Computed values

r2SCAN+rVV10 gives MoTaSe4 in C2/m an average volume per atom of 21.4 Å³/atom.

HSE predicts that MgBe2Zn2S5 in R3m, no. 160 (R3m order with 10% unlike pairs) has an average volume per atom of 18.1 Å³/atom.

HSE gives CdHg4SeTe4 in Imm2, no. 44 (-3% biaxial strain in the (001) plane) an average volume per atom of 33.3 Å³/atom.

rVV10 gives C6H2F4 in P21/c, no. 14 (at 8 GPa) an average volume per atom of 8.5 Å³/atom. In experiments on C6H2F4 (P21/c) at ambient pressure, the volume is 11.81 Å³/atom (173 K, diffraction).